compound, space group, lab value, functional, calculated E_gap [eV]
HgIn2S4 thiospinel, -, "band gap = 1.64 eV (300 K, optical transmission)", HSE06@PBE, 1.49
Cd3SeTe3Zn, #160, -, DFT-PBEsol, 0.68